[SevenNet-0 (machine-learned potential)] lanthanum lutetium oxide (space group P-3m1, #164): mean atomic volume = 14.5 Å³/atom
[PBEsol] cesium copper tribromide (space group P63/mmc, #194): lattice parameter a = 7.308 Å, cell parameter along the c axis = 6.214 Å, D_calc = 5.040 g/cc, mean nearest-neighbour (NN) spacing = 2.784 Å
[WC] FeRhGe (space group P-62m, #189): average DOS within approximately ±0.2 eV of the Fermi level = 0.692 states/eV per atom, electron spin polarization in an energy window around EF = -65.14 %, max. atomic spin moment ms = 2.830 μ_B
[PBEsol] WMoCrN3 (space group R32): lattice parameter a = 4.861 Å, cell parameter along the c axis = 16.55 Å, D_calc = 10.99 g/cc, mean nearest-neighbour (NN) spacing = 2.108 Å
[LDA] LaAg2 (space group P6/mmm): average DOS within approximately ±0.2 eV of the Fermi level = 0.899 states/eV per atom, average Fermi velocity = 4.135 10⁵ m/s
[PBEsol0] titania (space group Pca21, #29), with the lattice vectors of HfO2: theoretical band gap = 4.06 eV; vs measured: unstrained TiO2 (phase not stated): band gap = 3.0 eV (298 K)
[LAK] Co6ZrSiGe5 (space group P6mm, #183), +3% (0001) biaxial strain: mean atomic volume = 13.8 Å³/atom
[PBEsol] Ni2GaBi (space group Pmc21, #26): longest Bi–neighbour distance in the first coordination sphere = 2.674 Å
[LDA] carbon (space group Fmmm, #69): mean atomic volume = 8.6 Å³/atom; vs measured: volume = 8.74 Å³/atom (diffraction)
[PBEsol] Y2SSe2 (space group P-6m2, #187): min. optical phonon freq. at Γ (imag. as negative) = -67.27 1/cm, relative permittivity εr (electronic contribution, averaged over directions) = 6.448
[r2SCAN] L12 ZnPt3: average DOS within approximately ±0.2 eV of the Fermi level = 0.815 states/eV per atom, average Fermi velocity = 4.709 10⁵ m/s
[optB88-vdW] Sc6InN7 (space group R-3m, #166), under 6 GPa: theoretical minimum vertical band gap = 1.192 eV
[mBJ] MgZnO2 (space group Pmn21, #31), under uniaxial strain of +3% in the [010] direction (remark: doubtful): reciprocal of the direction-averaged inverse hole effective mass = 1.348 mₑ
[LDA] tungsten disulphide (space group P63/mmc, #194), +1.2% (0001) biaxial strain: E(ε) − E(0) = 4.309 meV/atom, average in-plane normal stress (+ tensile, − compressive) = 3.642 GPa
[PBE] scandium tantalate (space group Cmc21, #36): formation energy per atom = -3.08 eV/atom
[PBE] FeGa2S4, sheet, +2.25% biaxial strain in its plane: net spin moment = 0.56 μ_B/atom